First-principles data

Q: What does a learned potential, on a structure that the potential relaxed and DFT didn't give for Na3MgNbO5 [P-1, triclinic]?
A: The volume by a learned potential, on a structure that it relaxed and DFT didn't is 11.26 Å³ per atom, the formation energy by a learned potential, on a structure that it relaxed and DFT didn't is -2.547 eV per atom and the energy above rivals by a learned potential, on a structure that it relaxed and DFT didn't is 39 meV per atom.

Task: estimate the a learned potential, on a structure that the potential relaxed and DFT didn't result for Tm3MgAl3 [P-6m2, hexagonal].
Answer: volume by a learned potential, on a structure that it relaxed and DFT didn't 22.65 Å³ per atom, formation energy by a learned potential, on a structure that it relaxed and DFT didn't -0.218 eV per atom and energy above rivals by a learned potential, on a structure that it relaxed and DFT didn't 156 meV per atom

Q: What does a learned potential, on a structure that the potential relaxed and DFT didn't give for CeSiB3 [Cmmm, orthorhombic]?
A: The volume by a learned potential, on a structure that it relaxed and DFT didn't is 12.85 Å³ per atom, the formation energy by a learned potential, on a structure that it relaxed and DFT didn't is -0.566 eV per atom and the energy above rivals by a learned potential, on a structure that it relaxed and DFT didn't is 30 meV per atom.

Task: estimate the a learned potential, on a structure that the potential relaxed and DFT didn't result for Na2CoSe2 [Pmma, orthorhombic].
Answer: volume by a learned potential, on a structure that it relaxed and DFT didn't 25.84 Å³ per atom, formation energy by a learned potential, on a structure that it relaxed and DFT didn't -0.767 eV per atom and energy above rivals by a learned potential, on a structure that it relaxed and DFT didn't 136 meV per atom

Q: What does a learned potential, on a structure that the potential relaxed and DFT didn't give for Li4PdO3 [Pmmm, orthorhombic]?
A: The volume by a learned potential, on a structure that it relaxed and DFT didn't is 9.20 Å³ per atom, the formation energy by a learned potential, on a structure that it relaxed and DFT didn't is -1.694 eV per atom and the energy above rivals by a learned potential, on a structure that it relaxed and DFT didn't is 67 meV per atom.

Q: What does a learned potential, on a structure that the potential relaxed and DFT didn't give for Li2Be7H16 [P1, triclinic]?
A: The volume by a learned potential, on a structure that it relaxed and DFT didn't is 8.06 Å³ per atom, the formation energy by a learned potential, on a structure that it relaxed and DFT didn't is -0.158 eV per atom and the energy above rivals by a learned potential, on a structure that it relaxed and DFT didn't is 23 meV per atom.

Q: What does a learned potential, on a structure that the potential relaxed and DFT didn't give for TbAuGa [P63/mmc]?
A: The volume by a learned potential, on a structure that it relaxed and DFT didn't is 20.43 Å³ per atom, the formation energy by a learned potential, on a structure that it relaxed and DFT didn't is -0.831 eV per atom and the energy above rivals by a learned potential, on a structure that it relaxed and DFT didn't is 35 meV per atom.

Q: What does a learned potential, on a structure that the potential relaxed and DFT didn't give for KCu2AuO4 [P4/mmm, tetragonal]?
A: The volume by a learned potential, on a structure that it relaxed and DFT didn't is 14.93 Å³ per atom, the formation energy by a learned potential, on a structure that it relaxed and DFT didn't is -0.704 eV per atom and the energy above rivals by a learned potential, on a structure that it relaxed and DFT didn't is 118 meV per atom.

Q: What does a learned potential, on a structure that the potential relaxed and DFT didn't give for LiTiRuO4 [Imm2]?
A: The volume by a learned potential, on a structure that it relaxed and DFT didn't is 10.13 Å³ per atom, the formation energy by a learned potential, on a structure that it relaxed and DFT didn't is -2.262 eV per atom and the energy above rivals by a learned potential, on a structure that it relaxed and DFT didn't is 24 meV per atom.

Q: What does a learned potential, on a structure that the potential relaxed and DFT didn't give for PtAl3 [Cmcm, orthorhombic]?
A: The volume by a learned potential, on a structure that it relaxed and DFT didn't is 16.74 Å³ per atom, the formation energy by a learned potential, on a structure that it relaxed and DFT didn't is -0.664 eV per atom and the energy above rivals by a learned potential, on a structure that it relaxed and DFT didn't is 49 meV per atom.

Q: What does a learned potential, on a structure that the potential relaxed and DFT didn't give for PbBiFeS4 [Cm]?
A: The volume by a learned potential, on a structure that it relaxed and DFT didn't is 23.37 Å³ per atom, the formation energy by a learned potential, on a structure that it relaxed and DFT didn't is -0.349 eV per atom and the energy above rivals by a learned potential, on a structure that it relaxed and DFT didn't is 128 meV per atom.

Q: What does a learned potential, on a structure that the potential relaxed and DFT didn't give for Li4GeO4 [C2, monoclinic]?
A: The volume by a learned potential, on a structure that it relaxed and DFT didn't is 9.54 Å³ per atom, the formation energy by a learned potential, on a structure that it relaxed and DFT didn't is -2.234 eV per atom and the energy above rivals by a learned potential, on a structure that it relaxed and DFT didn't is 49 meV per atom.
When Li4GeO4 (Cmcm) is measured, the volume is 9.60 Å³/atom (diffraction).

Task: estimate the a learned potential, on a structure that the potential relaxed and DFT didn't result for Ag3BiRuVO8 [P1, triclinic].
Answer: volume by a learned potential, on a structure that it relaxed and DFT didn't 13.88 Å³ per atom, formation energy by a learned potential, on a structure that it relaxed and DFT didn't -1.038 eV per atom and energy above rivals by a learned potential, on a structure that it relaxed and DFT didn't 80 meV per atom

Q: What does a learned potential, on a structure that the potential relaxed and DFT didn't give for Li14N5 [Pmmm, orthorhombic]?
A: The volume by a learned potential, on a structure that it relaxed and DFT didn't is 11.06 Å³ per atom, the formation energy by a learned potential, on a structure that it relaxed and DFT didn't is -0.353 eV per atom and the energy above rivals by a learned potential, on a structure that it relaxed and DFT didn't is 88 meV per atom.

Task: estimate the a learned potential, on a structure that the potential relaxed and DFT didn't result for BiRhSe3 [R3c].
Answer: volume by a learned potential, on a structure that it relaxed and DFT didn't 22.52 Å³ per atom, formation energy by a learned potential, on a structure that it relaxed and DFT didn't -0.267 eV per atom and energy above rivals by a learned potential, on a structure that it relaxed and DFT didn't 168 meV per atom

Q: What does a learned potential, on a structure that the potential relaxed and DFT didn't give for La3CoO6 [Cm, monoclinic]?
A: The volume by a learned potential, on a structure that it relaxed and DFT didn't is 14.78 Å³ per atom, the formation energy by a learned potential, on a structure that it relaxed and DFT didn't is -3.037 eV per atom and the energy above rivals by a learned potential, on a structure that it relaxed and DFT didn't is 131 meV per atom.

Q: What does a learned potential, on a structure that the potential relaxed and DFT didn't give for Li5Mn5O12 [Cm]?
A: The volume by a learned potential, on a structure that it relaxed and DFT didn't is 9.56 Å³ per atom, the formation energy by a learned potential, on a structure that it relaxed and DFT didn't is -2.031 eV per atom and the energy above rivals by a learned potential, on a structure that it relaxed and DFT didn't is 108 meV per atom.

Task: estimate the a learned potential, on a structure that the potential relaxed and DFT didn't result for LaB2N3 [R3m, rhombohedral].
Answer: volume by a learned potential, on a structure that it relaxed and DFT didn't 11.61 Å³ per atom, formation energy by a learned potential, on a structure that it relaxed and DFT didn't -1.198 eV per atom and energy above rivals by a learned potential, on a structure that it relaxed and DFT didn't 237 meV per atom

Task: estimate the a learned potential, on a structure that the potential relaxed and DFT didn't result for CaBe2B2O6 [P-1, triclinic].
Answer: volume by a learned potential, on a structure that it relaxed and DFT didn't 9.39 Å³ per atom, formation energy by a learned potential, on a structure that it relaxed and DFT didn't -3.048 eV per atom and energy above rivals by a learned potential, on a structure that it relaxed and DFT didn't 49 meV per atom

Q: What does a learned potential, on a structure that the potential relaxed and DFT didn't give for Sr2RuN3 [P-62m, hexagonal]?
A: The volume by a learned potential, on a structure that it relaxed and DFT didn't is 16.62 Å³ per atom, the formation energy by a learned potential, on a structure that it relaxed and DFT didn't is -0.282 eV per atom and the energy above rivals by a learned potential, on a structure that it relaxed and DFT didn't is 165 meV per atom.

Q: What does a learned potential, on a structure that the potential relaxed and DFT didn't give for La3CrO6 [P21/c, monoclinic]?
A: The volume by a learned potential, on a structure that it relaxed and DFT didn't is 14.31 Å³ per atom, the formation energy by a learned potential, on a structure that it relaxed and DFT didn't is -3.318 eV per atom and the energy above rivals by a learned potential, on a structure that it relaxed and DFT didn't is 143 meV per atom.

Task: estimate the a learned potential, on a structure that the potential relaxed and DFT didn't result for CoNb2O6 [Fddd, orthorhombic].
Answer: volume by a learned potential, on a structure that it relaxed and DFT didn't 12.46 Å³ per atom, formation energy by a learned potential, on a structure that it relaxed and DFT didn't -2.504 eV per atom and energy above rivals by a learned potential, on a structure that it relaxed and DFT didn't 63 meV per atom
When CoNb2O6 (Pbcn) is measured, the volume is 11.32 Å³/atom (diffraction).

Task: estimate the a learned potential, on a structure that the potential relaxed and DFT didn't result for Mg5Ni2Fe5O7 [P4/mmm, tetragonal].
Answer: volume by a learned potential, on a structure that it relaxed and DFT didn't 9.90 Å³ per atom, formation energy by a learned potential, on a structure that it relaxed and DFT didn't -1.895 eV per atom and energy above rivals by a learned potential, on a structure that it relaxed and DFT didn't 80 meV per atom

Task: estimate the a learned potential, on a structure that the potential relaxed and DFT didn't result for Ba2Ge5S12 [P1, triclinic].
Answer: volume by a learned potential, on a structure that it relaxed and DFT didn't 23.63 Å³ per atom, formation energy by a learned potential, on a structure that it relaxed and DFT didn't -0.893 eV per atom and energy above rivals by a learned potential, on a structure that it relaxed and DFT didn't 47 meV per atom

Q: What does a learned potential, on a structure that the potential relaxed and DFT didn't give for HoBi3 [Cmcm]?
A: The volume by a learned potential, on a structure that it relaxed and DFT didn't is 30.63 Å³ per atom, the formation energy by a learned potential, on a structure that it relaxed and DFT didn't is -0.379 eV per atom and the energy above rivals by a learned potential, on a structure that it relaxed and DFT didn't is 133 meV per atom.

Task: estimate the a learned potential, on a structure that the potential relaxed and DFT didn't result for LiNb2N4 [Pmm2, orthorhombic].
Answer: volume by a learned potential, on a structure that it relaxed and DFT didn't 13.12 Å³ per atom, formation energy by a learned potential, on a structure that it relaxed and DFT didn't -0.514 eV per atom and energy above rivals by a learned potential, on a structure that it relaxed and DFT didn't 484 meV per atom

Task: estimate the a learned potential, on a structure that the potential relaxed and DFT didn't result for Gd3BO6 [Cmc21].
Answer: volume by a learned potential, on a structure that it relaxed and DFT didn't 12.55 Å³ per atom, formation energy by a learned potential, on a structure that it relaxed and DFT didn't -3.544 eV per atom and energy above rivals by a learned potential, on a structure that it relaxed and DFT didn't 76 meV per atom

Task: estimate the a learned potential, on a structure that the potential relaxed and DFT didn't result for Na7Ge3SbO12 [P2, monoclinic].
Answer: volume by a learned potential, on a structure that it relaxed and DFT didn't 10.80 Å³ per atom, formation energy by a learned potential, on a structure that it relaxed and DFT didn't -1.948 eV per atom and energy above rivals by a learned potential, on a structure that it relaxed and DFT didn't 84 meV per atom

Q: What does a learned potential, on a structure that the potential relaxed and DFT didn't give for Cu3O4 [P21/c, monoclinic]?
A: The volume by a learned potential, on a structure that it relaxed and DFT didn't is 10.99 Å³ per atom, the formation energy by a learned potential, on a structure that it relaxed and DFT didn't is -0.536 eV per atom and the energy above rivals by a learned potential, on a structure that it relaxed and DFT didn't is 127 meV per atom.

Task: estimate the a learned potential, on a structure that the potential relaxed and DFT didn't result for Cs4CrF6 [C2/m, monoclinic].
Answer: volume by a learned potential, on a structure that it relaxed and DFT didn't 24.52 Å³ per atom, formation energy by a learned potential, on a structure that it relaxed and DFT didn't -2.832 eV per atom and energy above rivals by a learned potential, on a structure that it relaxed and DFT didn't 67 meV per atom

Task: estimate the a learned potential, on a structure that the potential relaxed and DFT didn't result for NaSmVO4 [Aem2].
Answer: volume by a learned potential, on a structure that it relaxed and DFT didn't 12.03 Å³ per atom, formation energy by a learned potential, on a structure that it relaxed and DFT didn't -2.875 eV per atom and energy above rivals by a learned potential, on a structure that it relaxed and DFT didn't 67 meV per atom

Q: What does a learned potential, on a structure that the potential relaxed and DFT didn't give for ordered Cs0.5Na0.5Au [I-42d, tetragonal]?
A: The volume by a learned potential, on a structure that it relaxed and DFT didn't is 34.21 Å³ per atom, the formation energy by a learned potential, on a structure that it relaxed and DFT didn't is 0.029 eV per atom and the energy above rivals by a learned potential, on a structure that it relaxed and DFT didn't is 240 meV per atom.